Calculated properties

| Crystal | Space group | System | Functional | Remark | Result | experiment |
|---|---|---|---|---|---|---|
| As2Sb2SeTe5 | Pm | sheet, 2 layers | PBE+D3 | doubtful | IP 4.5 eV | - |
| NbVN2 | P-6m2 | (11-20) facet, film thickness 4.3 Å | DFT (PBE) | - | electronic density of states near the Fermi level (within about 0.2 eV) 0.890 states/eV per atom | - |
| NiZnAl4 | I422 | Cu-for-Ni substitution, substituted fraction x = 1/4 | DFT (PBEsol) | - | lattice parameter a 6.060 Å; unit-cell edge length c 4.819 Å; average bond length at the dopant site (10 nearest neighbors) 2.590 Å; volumetric strain based on volume per atom 1.077 % | - |
| W5Mo2 | C2/m | (110) facet, film thickness 8.6 Å | vdW-DF-C09 | - | work function 4.3 eV | - |
| NiAl | R-3m | (0001) biaxial strain ε = +1.6% (a {111} plane of the underlying cubic structure) | WC | - | electronic density of states near the Fermi level (within about 0.4 eV) 0.501 states/eV per atom | - |
| ordered Na2ZnSn0.5Ge0.5O4 | P-1 | - | MACE-MPA-0+D3(BJ) (machine-learned potential) | - | Hill shear modulus 63.28 GPa; aggregate Young's modulus Y (VRH) 159.3 GPa; highest zone-center phonon frequency of the computed cell 601.9 1/cm; mixing energy relative to Na2ZnGeO4 and Na2ZnSnO4 in the C2/m structure 4.020 meV per atom; Voigt-Reuss-Hill Poisson ratio ν_VRH 0.259; vL (polycrystal) 6.187 km/s | - |
| Cd2MgS3 | P3m1 | neutral Mg vacancy, 24-atom cell | DFT-LDA | doubtful: the moment doesn't fit the electron count, so bands are partly filled on this k-mesh | calculated maximum bandgap in the neighbourhood of the Fermi energy 1.587 eV; calculated occupied-unoccupied gap 0.000 eV | - |
| MnSb2F12 | P-1 | sheet, 2 layers | DFT-LDA | - | magnetic moment 0.3 μ_B/atom | - |
| 3R-MoS2 | R3m | atomically thin sheet, 3-layer-thick film | r2SCAN+D3(BJ) | - | nearest-neighbor distance averaged over all atoms 2.401 Å; thickness d from the bottommost to the topmost atom 15.44 Å; average layer spacing d_avg 6.163 Å | - |
| ordered Si0.5Sn0.25Ge0.25 | P31m | - | GFN1-xTB (tight binding) | - | highest zone-center phonon frequency of the computed cell 423.4 1/cm; mixing energy relative to SiGe and SiSn in the P-6m2 structure -133.8 meV per atom | - |
| HfZrO4 | P21/c | (001) surface, 5.4 Å film | DFT (PBEsol) | - | CBM depth below vacuum 3.3 eV | - |
| cubic LaFeO3 | - | - | DFT (PBE) | - | cell volume per atom 12 Å³/atom | LaFeO3 (Pnma): volume = 12.10 Å³/atom (50 K, diffraction) |